Simulation summary

Within r2SCAN-L, Lu2SiSe in R-3m is found to have a volume of 23.1 Å³/atom.
ZrGeO4 in Cm was studied in DFT-PBEsol, where its volume equals 12.9 Å³/atom. Measurements on ZrGeO4 (I41/a) find a volume of 10.41 Å³/atom (diffraction).
Within EAM (force field), Co2NiCu2 in C2/m (uniaxial [010] strain of -1%) is found to have a volume of 11.3 Å³/atom.
Within PET-MAD-S 1.6 (machine-learned potential), Ca2PdH4 in I4/mmm is found to have a volume of 12.4 Å³/atom.
Within DFT (LDA), Y3Sb2Te in P-3m1 is found to have a volume of 27.7 Å³/atom.
Within PET-OMat-S (machine-learned potential), TaNb5N6 in Amm2 is found to have a volume of 11.1 Å³/atom.
Ta2Cr2AlC3 in P6_3/mmc ((0001) biaxial strain, ε = +1%) was studied in DFT-PBEsol, where its volume equals 11.4 Å³/atom.
Within DFT-HSE06, Nb2TaSiGe5 in C2 is found to have a volume of 15.7 Å³/atom.
Within DFT-PBEsol, AlB2-type MoB2 (uniaxial [1-100] strain of +0.5%) is found to have a volume of 8.7 Å³/atom. In experiments on unstrained MoB2 (P6/mmm), the volume is 8.36 Å³/atom (diffraction).
Within r2SCAN+rVV10, MgZn2Cl6 in C2/m is found to have a volume of 21.3 Å³/atom.
La2RhGa4Ge2 in I4/mmm was studied in DFT-PBEsol, where its volume equals 20.6 Å³/atom.
Within DFT (LDA), CsUAuTe3 in Cmcm ((010) biaxial strain, ε = +2.4%) is found to have a volume of 33.1 Å³/atom.